First-principles data

We ran rVV10 on Li2SnI6 in R-3, no. 148 and found that its lowest Γ-point phonon frequency excluding acoustic modes (imaginary reported as negative) is 50.99 cm⁻¹. When Ta2CrMn2Re in C2/m, no. 12 is calculated with PET-OMat-S (machine-learned potential), the lowest Γ-point phonon frequency excluding acoustic modes (imaginary reported as negative) is 94.33 cm⁻¹. We ran r2SCAN+D3(BJ) on VF5 in P4/n, no. 85 (remark: doubtful: two programs disagree under rVV10) and found that its mean atomic volume is 13.4 A^3/atom. Measurements on VF5 (Pnma) find a volume of 14.16 Å³/atom (diffraction). When SrCaCl4 in P4/mmm is calculated with GGA-PBEsol (remark: doubtful: the cell and its end members may not have kept one structure), the energy relative to the composition-weighted average of SrCl2 and CaCl2 in their Fm-3m forms is 6.742 meV atom⁻¹. When Mo2N in R-3m, no. 166 is calculated with PET-OMat-S (machine-learned potential), the lowest Γ-point phonon frequency excluding acoustic modes (imaginary reported as negative) is 159.0 cm⁻¹. When PtRh3 in Pm-3m, no. 221 is calculated with r²SCAN (remark: doubtful: two programs disagree under PBEsol), the theoretical density is 14.84 g cm⁻³. We ran GGA-PBEsol on NaLiBe2Sb2 in P-3m1, no. 164 (remark: without LO-TO splitting) and found that its highest-frequency Γ mode without LO–TO splitting is 482 cm⁻¹. We ran r²SCAN on ordered In0.2Al0.8Sb in Imm2, no. 44 and found that its theoretical density is 4.527 g cm⁻³, its ⟨d_NN⟩ is 2.685 Å, its unit-cell edge length a is 4.420 Å, its cell length b is 22.10 Å, its length of lattice vector c is 6.246 Å and its mean bond length between the Sb site and its 4 nearest neighbours is 2.707 Å. We ran GGA-PBEsol on CaCu2SiO4 in I-42m, no. 121 and found that its lowest Γ-point phonon frequency excluding acoustic modes (imaginary reported as negative) is -46.25 cm⁻¹. We ran HSE06 on NbW2C2 in R-3m, no. 166 and found that its lowest Γ-point phonon frequency excluding acoustic modes (imaginary reported as negative) is 91.77 cm⁻¹. We ran OFR2 on BaYCu2Ge2 in P-3m1, no. 164 (remark: doubtful: it includes the strain energy of another functional's geometry) and found that its formation energy is -0.59 eV/atom. When ordered TaGe0.5Si1.5 in C2, no. 5 is calculated with HSE03+SOC, the DOS within ~0.2 eV of E_F is 0.217 states/eV per atom. We ran HISS on Zr3Pd4Bi2As2 in I-42m, no. 121 and found that its average electron effective mass is 0.24 m_0. When CrIr3 in Pm-3m, no. 221 is calculated with r2SCAN+SOC, the net spin moment is 0.34 μB/atom. When Y2InAl in Amm2 is calculated with GGA-PBEsol (remark: without LO-TO splitting), the highest-frequency Γ mode without LO–TO splitting is 268 cm⁻¹. We ran SevenNet-0 (machine-learned potential) on NiCu2In4 in R-3m and found that its mean atomic volume is 19.7 A^3/atom. We ran r²SCAN on LaRhGe3 in I4mm, no. 107 (remark: without LO-TO splitting) and found that its highest-frequency Γ mode without LO–TO splitting is 255 cm⁻¹. In the lab, it shows a highest zone-centre phonon of 267.1 cm⁻¹ (body-centred tetragonal, non-centrosymmetric, single crystal, 10 K, Raman scattering). When HfNiBi in F-43m, no. 216 (ε_biax = -3% in the (110) plane) is calculated with r²SCAN, the theoretical density is 12.67 g cm⁻³, the ⟨d_NN⟩ is 2.620 Å, the distance from nickel to the closest atom in its first coordination shell is 2.620 Å, the first-shell Ni bond distance (max.) is 2.720 Å and the strain along the (110) plane normal is 3.575 %. When CsIrSe2 in R3m, no. 160 is calculated with r²SCAN, the hole eff. mass (directional harmonic avg.) is 0.847 m_0. We ran Tersoff (force field) on ZB GaAs (ε_biax = -1% in the (110) plane) and found that its strain energy is 1.914 meV atom⁻¹ and its mean in-plane stress σ_∥ (positive = tensile) is -1.355 GPa. When Sr2Cr3As2O2 in I-4m2, no. 119 (P = 4 GPa) is calculated with GGA-PBEsol, the DOS within ~0.2 eV of E_F is 0.398 states/eV per atom, the spin polarisation of the electronic states near the Fermi level is 35.22 % and the highest spin moment of any atom is 2.601 Bohr magnetons. In the lab, Sr2Cr3As2O2 (I4/mmm) at ambient pressure shows an ordered moment of 3.34 μB (for Cr, neutron powder diffraction). When RhCu3 in P-6m2, no. 187 is calculated with LDA, the mean atomic volume is 11.7 A^3/atom. We ran r²SCAN on Na2La4Ta2S11O in P1, no. 1 and found that its static dielectric constant ε_0 is 26.6. We ran r²SCAN on Sr2Se3 in I41md (remark: without LO-TO splitting) and found that its highest-frequency Γ mode without LO–TO splitting is 261 cm⁻¹.